Calculated properties

formula & space group & functional & volume [Å³ per atom] & lab value \\
\hline
SiGe$_{2}$P$_{4}$ & P2$_{1}$/m, #11 & DFT-LDA & 22 & - \\
zhangpeishanite (BaFCl) & - & r2SCAN+D4 & 23 & volume 23.25 Å³/atom (diffraction) \\